Co₂CsO₈P₂ (space group I-4, No. 82) / DFT-r2SCAN / largest atomic magnetic moment: 2.68 μB / saturation magnetic polarisation J_s: 0.00 T / energy of the lowest non-ferromagnetic order relative to the ferromagnetic state: -7 meV per magnetic atom
Ca₈Ni (space group P-3m1, No. 164) / DFT-PBE / theoretical energy band gap: 0.00 eV
TlAlMo2O8 (space group P-3m1) / DD-r²SCANH with spin-orbit coupling / minimum direct energy gap less the fundamental gap with the dielectric-dependent hybrid DD-r²SCANH: 0.08 eV
Cl₂SeZr (space group Pnma, No. 62) / DFT-r2SCAN / heat of formation: -1.87 eV/atom
BeEuF₄ (space group I4₁/a, No. 88) / DFT-r2SCAN (remark: the magnetic order is undecided) / total magnetic moment per atom: 1.17 Bohr magnetons per atom
InTh (space group P-62m, No. 189) / DFT-r2SCAN / total magnetic moment per atom: 0.00 Bohr magnetons per atom
scheelite-type AsLuO₄ / r²SCANh / total magnetic moment per atom: 0.00 Bohr magnetons per atom
MnNb₂O₆ (space group C2/m, No. 12) / r²SCAN+U / largest atomic magnetic moment: 4.19 μB / saturation magnetic polarisation J_s: 0.00 T / energy of the lowest non-ferromagnetic order relative to the ferromagnetic state: -2 meV per magnetic atom
Lu₂O₄Sr (space group Fd-3m, No. 227) / DFT-HSE06 / heat of formation: -3.42 eV/atom
CrK₂O₃ (space group Cmcm, No. 63) / DFT-r2SCAN / total magnetic moment per atom: 0.00 Bohr magnetons per atom
NaO₆TiV₂ (space group C2/m, No. 12) / r²SCAN+U / heat of formation: -2.67 eV/atom
IrY (space group P6₃/mmc, No. 194) / DFT-r2SCAN / heat of formation: -0.38 eV/atom [measured: IrY (Pm-3m): formation enthalpy = -132 kJ/mol (powder, direct synthesis calorimetry at 1473 K)]
CoCu₃Ge₄O₁₂ (space group Im-3, No. 204) / DFT-r2SCAN / volume per atom: 9.3 Å³ per atom
ScFe2Ge2 (space group Pbcm) / DFT-r2SCAN / largest atomic magnetic moment: 2.53 μB / saturation magnetic polarisation J_s: 0.00 T / energy of the lowest non-ferromagnetic order relative to the ferromagnetic state: -157 meV per magnetic atom
LuO₄Ru (space group P2₁2₁2, No. 18) / DFT-r2SCAN / heat of formation: -2.18 eV/atom
CaYON (space group P4/mmm) / DFT-r2SCAN / ρ_calc: 4.63 g/cm^3 / signed distance to the hull of all other phases (positive above): 51 meV per atom / cohesive energy per atom: 6.00 eV/atom
MoNaO₂ (space group C2/c, No. 15) / DFT-r2SCAN / ρ_calc: 5.84 g/cm^3 / cohesive energy per atom: 4.96 eV/atom
As₄F₂Mn₅Sr₂ (space group P-4m2, No. 115), transition: Curie / r²SCAN fit to orders, Monte Carlo / Curie point from a fit to magnetic orderings: 522 K
B₄SiV₄ (space group Immm, No. 71) / DFT-r2SCAN / heat of formation: -0.73 eV/atom
As₂Co (space group Pbca, No. 61) / DFT-r2SCAN / volume per atom: 15.2 Å³ per atom [measured: As2Co (P21/c): volume = 15.42 Å³/atom (diffraction)]
F₄LiMn (space group P2₁/c, No. 14) / spin-polarised G0W0 from HSE06 / E(lowest unoccupied d) − E_CBM (G₀W₀/HSE06): 0.00 eV
BaFS (space group Cmce, No. 64) / DFT-r2SCAN / ρ_calc: 4.38 g/cm^3 / signed distance to the hull of all other phases (positive above): 24 meV per atom / cohesive energy per atom: 4.87 eV/atom
Cu₁₁La₂Zn₆ (space group R-3m, No. 166) / DFT-r2SCAN / volume per atom: 14.8 Å³ per atom
B₆MnNb₂ (space group P6/mmm, No. 191) / DFT-r2SCAN / largest atomic magnetic moment: 2.77 μB / saturation magnetic polarisation J_s: 0.00 T / magnitude of the spin polarisation P at the Fermi energy: 0.0 % / energy of the lowest non-ferromagnetic order relative to the ferromagnetic state: -4 meV per magnetic atom